DFT results

Compound  Space group  System  Functional  Result  lab value
AgGeH$_{2}$SI$_{3}$  Cc, monoclinic  -  HSE  calculated least direct gap 2.41 eV; density 3.83 g/cm³  -
AlGa$_{2}$N$_{3}$  I$\bar{4}$m2, tetragonal  neutral missing N atom ($\mathrm{v_{N}}$)  r²SCAN+rVV10  change of the net moment by a vacancy 1 μB  -
Y2MgAs2Te  P4/nmm  -  r²SCAN  net magnetic moment 0.00 μB per atom  -
GaBiTeO$_{6}$  P$\bar{3}$1c, trigonal  -  HSE  calculated least direct gap 4.02 eV; calculated band gap with spin-orbit coupling 3.11 eV; density 7.23 g/cm³; energy above competing phases -35 meV/atom  GaBiTeO6 (P312): band gap 3.49 eV (298 K, UV-vis diffuse reflectance)
InMgSbTe  P4$_{2}$/m, tetragonal  -  r²SCAN+rVV10  volume 35.5 Å³ per atom  -
Fe$_{12}$SiO$_{32}$P$_{7}$  P1, triclinic  -  r²SCAN+U  bulk modulus 100 GPa  -
Al$_{5}$Pd$_{2}$  I4/mmm, tetragonal  -  GGA-PBEsol  formation energy -0.49 eV per atom  -
In$_{2}$Be$_{15}$Mg$_{7}$Te$_{24}$  P1, triclinic  nonmagnetic calculation  HSEsol  formation energy -0.56 eV per atom  -
Al$_{4}$CuLiNa$_{2}$Si$_{2}$  I4/mmm, tetragonal  -  r²SCAN  density 2.63 g/cm³; cohesive energy 3.26 eV/atom; states at Fermi level 0.183 per eV per atom  -
MoW$_{2}$Fe$_{2}$O$_{12}$  Pbcn, orthorhombic  -  r²SCAN+U  bulk modulus 36 GPa  -
MgSnAs2  P-4m2  -  r²SCAN  density 4.42 g/cm³; energy above competing phases 20 meV/atom; cohesive energy 3.07 eV/atom  -
BaK$_{2}$Ge$_{4}$B$_{14}$N$_{14}$(001)  P1, triclinic  -  r²SCAN  surface energy 0.04 J/m²  -
brannerite-type Ti$_{2}$CeO$_{6}$  -  -  r²SCAN  net magnetic moment 0.00 μB per atom  -
AlP  P6cc, hexagonal  -  r²SCAN  volume 25.3 Å³ per atom  -
Rb2ZnBe2Te4  Ibam  -  r²SCAN+rVV10  mean surface energy of the equilibrium shape 0.32 J/m²; flatness of the equilibrium shape 1.02; elongation of the equilibrium shape 1.11; sphericity of the equilibrium shape 0.93; formation energy of a 5 nm particle -0.681 eV per atom  -
SnCdSr  P$\bar{6}$2m, hexagonal  -  r²SCAN  volume 29.2 Å³ per atom  -
ZrHS  P4/nmm, tetragonal  -  r²SCAN  volume 14.4 Å³ per atom  -
Co2SiB2  Cmmm  -  r²SCAN  bulk modulus 273 GPa  -
CaNd3Ru4O12  Pm  (120) surface  r²SCAN  surface energy 1.54 J/m²  -
CaRb$_{2}$CsH$_{5}$(120)  Immm, orthorhombic  -  r²SCAN+rVV10  surface energy 0.32 J/m²  -
AgTeO$_{3}$  R$\bar{3}$, rhombohedral  -  r²SCAN  calculated least direct gap 1.23 eV  -
Na$_{8}$Ba$_{4}$Mg$_{3}$ZnP$_{8}$O$_{32}$  P$\bar{1}$, triclinic  Na self-interstitial ($\mathrm{Na_{i}}$)  r²SCAN  volume that one added Na atom takes up 62.0 Å³  -
Ru$_{3}$CoSi$_{4}$  Im$\bar{3}$m, cubic  -  r²SCAN  bulk modulus 260 GPa  -
IrOsY(110)  Amm2, orthorhombic  -  r²SCAN  surface energy 2.26 J/m²  -